Simulation summary

- Sr5CaSnGeO2 (Amm2): PBEsol cell parameter a 5.050 Å, b lattice parameter 9.837 Å, length of lattice vector c 10.10 Å, crystal density 4.645 g/cm³, average nearest-neighbor distance 2.657 Å
- WO3 (Pm-3m): r2SCAN average volume per atom 13.7 Å^3/atom; vs measured: WO3 (P21/c): volume 13.24 Å³/atom (diffraction)
- TaWNi$_6$ (P-6m2), -2.4% biaxial strain in (0001), no Poisson relaxation: EAM (force field) ΔE vs. the undeformed cell 24.95 meV per atom, half-trace of the in-plane stress tensor (compression negative) -15.08 GPa
- AlB$_7$As$_8$ (Imm2): GFN1-xTB (tight binding) (remark: doubtful: it relaxed to a cell whose proportions differ from the given one's by over 8%) lowest optical-branch frequency at the BZ center (negative for an imaginary mode) -262.9 cm⁻¹
- NaLaAsI (P4/mmm): PBE+D3 (remark: doubtful) shear modulus (VRH average) 24.65 GPa, VRH Young's modulus 62.27 GPa, C$_{11}$ 85.36 GPa, C$_{12}$ 49.28 GPa, C$_{13}$ 10.79 GPa, C$_{33}$ 87.22 GPa
- InS, sheet, on the lattice of InSe: PBEsol (remark: without LO-TO splitting) highest-frequency Γ mode without LO–TO splitting 264 cm⁻¹
- Zr2PbSiO8 (I-4m2), +1.6% uniaxial strain along [001]: PBEsol mean strain normal to the load axis -0.541 %
- Mn$_2$PI (R-3m): PET-OMat-S (machine-learned potential) (remark: without LO-TO splitting) highest-frequency Γ mode without LO–TO splitting 384 cm⁻¹
- InGaO2 (R3m): r2SCAN+D3(BJ) average volume per atom 14.7 Å^3/atom
- SnSi$_3$ (P-4m2), biaxial ε$_∥$ = +1.5%, (001) plane: GFN1-xTB (tight binding) average volume per atom 24.4 Å^3/atom
- CdHgTe2 (P3m1), P3m1 order with 50% unlike pairs: PBE average volume per atom 36.6 Å^3/atom
- NaCuCl2 (P4/mmm): GW (G0W0 from PBE) theoretical E$_g$ (direct) 2.485 eV
- AuBiF$_4$ (Cmmm): PBE0@PBE theoretical bandgap energy 2.61 eV
- K2NiF4-type Ba$_2$SnO$_4$, biaxial ε$_∥$ = -3%, (110) plane: BLYP ΔE vs. the undeformed cell 20.77 meV per atom, half-trace of the in-plane stress tensor (compression negative) -6.555 GPa
- Zr2TiPdSi4 (Pm), +4.5% uniaxial strain along [001]: PBEsol theoretical bandgap energy 0.00 eV
- ZrSnO$_4$ (Cmmm), biaxial ε$_∥$ = -1%, (010) plane: MACE-MPA-0 (machine-learned potential) lowest optical-branch frequency at the BZ center (negative for an imaginary mode) 115.2 cm⁻¹
- TiMo$_6$Al (Pm-3), uniaxial [111] strain of +1.5%: PBE cell parameter a 5.012 Å, crystal density 8.582 g/cm³, average nearest-neighbor distance 2.575 Å, smallest first-neighbour distance of aluminum 2.789 Å, longest Al–X distance (X = first-shell neighbor) 2.816 Å, mean strain normal to the load axis -0.514 %
- FeNiB$_2$ (Pmc2$_1$): PBEsol E$_{form}$ -0.40 eV per atom
- Ba$_2$ScTaO$_6$ (P4/mmm): SevenNet-l3i5 (machine-learned potential) B$_0$ 141 GPa
- MnFePtNi (Pmmm), +0.8% biaxial strain in the (010) plane: PBEsol DOS within ~0.2 eV of E$_F$ 1.085 states/eV per atom, mean carrier speed at the Fermi energy 2.914 10⁵ m/s, spin polarization near the Fermi level -43.15 %, largest local magnetic moment (spin contribution) 3.313 Bohr magnetons
- MoTe$_2$, 2D sheet, biaxially strained in plane by -1%: CHGNet 0.3.0 (machine-learned potential) lowest optical-branch frequency at the BZ center (negative for an imaginary mode) 91.65 cm⁻¹
- Al$_5$PAs$_4$ (R3m), biaxial ε$_∥$ = +2%, (0001) plane: PBE cell parameter a 4.101 Å, length of lattice vector c 48.77 Å, crystal density 3.264 g/cm³, average nearest-neighbor distance 2.463 Å, smallest first-neighbour distance of phosphorus 2.389 Å, longest P–X distance (X = first-shell neighbor) 2.471 Å
- AlB$_3$N$_4$ (Imm2), under 2 GPa pressure: PBE+D3(BJ) average volume per atom 9.7 Å^3/atom
- NaCl-type SnS: PBEsol crystal density 5.296 g/cm³, average nearest-neighbor distance 2.870 Å, cell parameter a 5.740 Å, mean distance d$_{avg}$ of the 6 nearest atoms from the S site 2.870 Å; vs measured: a = 5.8 Å (NaCl type, 298 K); SnS (orthorhombic, Pnma): density 5.22 g/cm³ (298 K)